| formula | space group | system | method | remark | result | measured |
|---|---|---|---|---|---|---|
| TiZnBi | I4/mmm | - | PET-MAD-S 1.6 (machine-learned potential) | without LO-TO splitting | ω_max(Γ) 253 cm⁻¹ | - |
| MoAlO2 | R-3m | - | r2SCAN meta-GGA | - | lattice constant a 2.787 Å; lattice parameter c 19.61 Å; D_calc 5.850 g/cc; mean nearest-neighbour distance 1.948 Å; shortest Al–neighbor distance in the first coordination shell 1.892 Å; longest Al–neighbour distance in the first coordination sphere 1.892 Å | - |
| Sc6S2OSe6 | Imm2 | -3.6% biaxial strain in (001), no Poisson relaxation | HSE06 hybrid DFT | - | calculated minimum vertical band gap 3.243 eV; E_strained − E_unstrained 10.45 meV atom⁻¹; direction-averaged in-plane stress σ_ip (positive for tension) -1.531 GPa | - |
| NpPt | Cmcm | biaxially strained by +1% in the (001) plane | DFT (PBEsol) | - | longest Pt–neighbour distance in the first coordination sphere 3.101 Å; ε_zz (z normal to the (001) plane) -1.484 % | - |
| palmierite-type Ba3Nb2O8 | R-3m | - | HSE06 hybrid DFT | - | average volume per atom 17 Å³/atom | volume = 17.29 Å³/atom (diffraction) |
| AuIF6 | Fm-3m | - | PET-MAD-S 1.6 (machine-learned potential) | - | formation energy from the elements -1.2 eV per atom | - |
| Hf3ZrNi4Ga2Sb2 | C2 | +2.4% uniaxial strain along [001], other dimensions held | HSE06 hybrid DFT | - | calculated minimum vertical band gap 0.558 eV; E_strained − E_unstrained 7.441 meV atom⁻¹; σ_uniaxial (tensile > 0) 5.787 GPa | - |
| B1 InAs | - | at a pressure of 1 GPa | DFT (PBEsol) | - | density of states N(E) averaged over approximately E_F ± 0.2 eV 0.556 states/eV per atom; Fermi velocity averaged over the Fermi surface 8.588 10⁵ m/s; G_Hill 29.77 GPa; Young's modulus (Voigt–Reuss–Hill average) 79.14 GPa; C11 162.6 GPa; C12 34.54 GPa | InAs (F-43m) at ambient pressure: shear modulus = 29.5 GPa (isotropic average of measured elastic constants), Young's modulus = 74 GPa |
| InGa4P2N2Sb | Cm | at 5 GPa | DFT (PBEsol) | - | density of states N(E) averaged over approximately E_F ± 0.2 eV 0.080 states/eV per atom | - |
| MgAg2Zn | P4/mmm | - | HSE06 hybrid DFT | - | calculated bandgap 0.0 eV | - |
| SrCuSeF | P4/nmm | - | PBEsol+D3(BJ) | - | electron effective mass m* 0.26 m0 | - |
| Ti4P5 | I4/m | - | PBEsol+DMFT | - | largest long-lived d-shell local moment in the paramagnetic state 0.048 Bohr magnetons; instantaneous d-shell moment (maximum over sites) 1.561 Bohr magnetons; mass enhancement factor 1.108 | - |
| Ca2TiRh3 | R-3m | - | LAK | - | density of states N(E) averaged over approximately E_F ± 0.2 eV 0.701 states/eV per atom | - |
| Ta5Rh | Cmmm | - | r2SCAN meta-GGA | - | longest Ta–neighbour distance in the first coordination sphere 3.277 Å | - |
| MnAl2 | P4/mmm | at the lattice parameters of MnGa2 | WC | - | net magnetic moment μ 0.4 Bohr magnetons per atom | - |
| MnCoPd2Ni2 | P2/m | +1.5% uniaxial strain parallel to [010] | HISS | doubtful: it relaxed to a cell whose proportions differ from the given one's by over 8% | density of states N(E) averaged over approximately E_F ± 0.2 eV 0.207 states/eV per atom; spin polarization P close to the Fermi level -8.15 %; largest atomic spin magnetic moment 4.286 Bohr magnetons; E_strained − E_unstrained -52.15 meV atom⁻¹; σ_uniaxial (tensile > 0) 2.318 GPa | - |
| InB3NP3 | Pm | - | BEEF-vdW | - | real refractive index (193 nm) 1.594; optical extinction coefficient at a wavelength of 193 nm 2.179 | - |
| B2 CoFe | - | - | r2SCAN meta-GGA | - | density of states N(E) averaged over approximately E_F ± 0.2 eV 0.342 states/eV per atom; Fermi velocity averaged over the Fermi surface 6.661 10⁵ m/s; spin polarization P close to the Fermi level -25.09 %; largest atomic spin magnetic moment 3.096 Bohr magnetons; orbital part of the moment on the most strongly magnetic element 0.045 Bohr magnetons | ordered moment = 2.9 μB (for Fe, ordered alloy, neutron diffraction and magnetometer) |
| LaRuPb | P4/nmm | - | DFT (PBEsol) | - | density of states N(E) averaged over approximately E_F ± 0.2 eV 1.023 states/eV per atom; G_Hill 21.72 GPa; Young's modulus (Voigt–Reuss–Hill average) 58.95 GPa; C11 126.2 GPa; C12 68.32 GPa; C13 32.83 GPa | - |
| FeCo2Pt5 | Amm2 | - | r2SCAN meta-GGA | - | D_calc 16.91 g/cc; mean nearest-neighbour distance 2.659 Å | - |
| MnS | P42/mnm | at 7.5 GPa | HSE06 hybrid DFT | - | net magnetic moment μ 0.0 Bohr magnetons per atom | - |
| Y3RuTl3Ge2 | P-62m | - | v2-sregTM | - | calculated bandgap 0.0 eV | - |
| K2MnGeF6 | R-3 | - | evGW0@r²SCAN | - | calculated bandgap 5.6 eV | - |
| tetragonal scheelite BiVO4 | I41/a | - | DFT (PBEsol) | - | direction-averaged hole mass m_h (harmonic mean) 1.159 m0 | - |